formula  symmetry  method  volume per atom [Å³ per atom]  experiment
Co7Ti4Ge6  Im-3m  MACE-MPA-0 (machine-learned potential)  13.2  -
AgGaO2 (silver gallium oxide)  P4/mmm  rev-vdW-DF2  12.9  AgGaO2 (Pna21): volume = 13.59 Å³/atom (293 K, diffraction)